Simulation summary

## GePbN2O in No. 8
PBEsol+D3(BJ) results
remark: doubtful: it relaxed to a cell whose proportions differ from the given one's by over 8%
formation energy: -0.04 eV per atom

## Zr3CN in No. 148, (0001) surface plane, film thickness 15.8 Å
PBE results
density of states within about 0.2 eV of the Fermi level: 0.675 states/eV per atom

## Bi2InSbS2Te4, Pb substituting for Bi (site 2 of 2) in a sheet, 1 out of 4
PBE results
remark: doubtful: it includes the strain energy of another functional's geometry
substitution energy: 0.45 eV

## Ga3AsSb2 in Imm2, (010) surface, 19.3 Å film
LDA results
ionization potential: 4.75 eV

## ordered Cd0.5Zn0.5S in No. 156, (11-20) surface plane, film thickness 7.9 Å
LDA results
ionization potential: 6.33 eV

## WMoC in No. 119, Si substituting for C (next to 2 Mo and 4 W), 1 out of 10
SevenNet-0 (machine-learned potential) results
substitution energy: 2.69 eV

## TiVSiGe in No. 25, Ag substituting for Ti (next to 4 Ge, 2 Si and 6 Ti), 1 out of 8
PBE results
density of states within about 0.4 eV of the Fermi level: 0.767 states/eV per atom

## Cu3Ni3SeS5 in No. 156
PBEsol results
formation energy: -0.24 eV per atom

## BaPbHf2O6 in No. 25, neutral Hf vacancy defect, simulation box of 30 atoms
PBE results
remark: doubtful: the moment doesn't fit the electron count, so bands are partly filled on this k-mesh
net spin moment of the cell: 0.800 μB
largest spin moment on one atom: 0.411 μB

## CdSnSb2 in No. 156, (11-20) surface plane, film thickness 6.9 Å
PBEsol results
work function: 4.88 eV

## Ge2Sb2Te5 in No. 8, neutral Sb vacancy defect (site 1 of 2), simulation box of 36 atoms
PBE results
calculated gap between filled and empty levels: 0.000 eV

## GaP, (110) surface plane, film thickness 11.7 Å
PBE0@PBE results
calculated band gap: 2.52 eV
expt.: GaP (F-43m): band gap = 2.25 eV (p-type)

## cubic Co3O4
vdW-DF results
remark: not the ground state
largest spin moment on one atom: 2.349 μB
expt.: ordered moment = 3.02 μB (normal spinel, for Co)

## FeNiB2 in No. 38, (010) surface plane, film thickness 5.6 Å
CHGNet 0.3.0 (machine-learned potential) results
surface energy: 1.57 J/m²

## Ga4C3 in No. 166, neutral C vacancy defect (4-fold site), 28-atom cell, C-rich growth conditions
AM05 results
remark: doubtful: it includes the strain energy of another functional's geometry
formation energy: 0.76 eV

## BeTiB in No. 187, (11-20) surface plane, film thickness 4.9 Å
LDA results
calculated band gap: 0.00 eV

## Mg3P2 in No. 164, (11-20) surface plane, film thickness 12.4 Å
HSEsol results
electron affinity: 3.12 eV

## layered α-LiAlO2, (11-20) surface plane, film thickness 8.4 Å
PBE+D3 results
calculated band gap: 3.54 eV

## HfGeZrTiO8 in No. 5, neutral Cu interstitial, simulation box of 24 atoms
PBEsol results
remark: doubtful: it relaxed to a cell whose proportions differ from the given one's by over 8%
net spin moment of the cell: 1.002 μB
largest spin moment on one atom: 0.540 μB

## MgMnGe, slab model of the (001) surface, thickness t ≈ 13 Å
PBEsol results
work function: 3.57 eV

## FeCo2Ni2 in No. 139, (110) surface plane, film thickness 5.3 Å
PBE results
surface energy: 2.35 J/m²

## ScGaO3 in No. 148
PBE results
formation energy: -2.69 eV per atom

## GaAs, (110) surface plane, film thickness 12.1 Å
WC results
remark: doubtful: it includes the strain energy of another functional's geometry
surface energy: 0.68 J/m²
expt.: surface energy = 0.86 J/m² (zinc-blende, (110) face)

## anatase HfO2 in I41/amd, (110) surface, 5.6 Å film
PBEsol results
electron affinity: 2.85 eV
expt.: HfO2 (phase not stated): electron affinity = 2.7 eV

## ordered In0.75Ga0.25Sb in No. 215
PET-MAD-S 1.6+D3(BJ) (machine-learned potential) results
longitudinal speed of sound in a polycrystal: 3.615 km/s
transverse speed of sound in a polycrystal: 1.957 km/s
elastic Debye temperature: 203.0 K

## MoWPt4NiSi5 in No. 6
SevenNet-l3i5 (machine-learned potential) results
bulk modulus: 189 GPa

## fluorite-type PtSn2, (111) surface plane, film thickness 3.7 Å
PBEsol results
work function: 4.11 eV

## hcp Ni in P63/mmc, (10-10) surface, 12.9 Å film
PBE results
mean distance to the nearest neighbour: 2.452 Å
distance between the film's outermost nuclei: 11.25 Å
shortest distance between two atoms: 2.411 Å

## Nb2MoCN2 in No. 187, (11-20) surface plane, film thickness 4.4 Å
PBE results
calculated band gap: 0.00 eV

## β-Ga2O3 in C2/m, (100) surface, 18.2 Å film
LDA results
electron affinity: 5.68 eV
expt.: electron affinity = 4 eV (single crystal, (100) face, photoemission spectroscopy)

## wurtzite HgS in P63mc, (10-10) surface, 3.6 Å film
r²SCAN+D4 results
remark: doubtful: it includes the strain energy of another functional's geometry
surface energy: 0.25 J/m²

## SnGeSSe in R3m
HSE06@PBE results
calculated band gap: 0.46 eV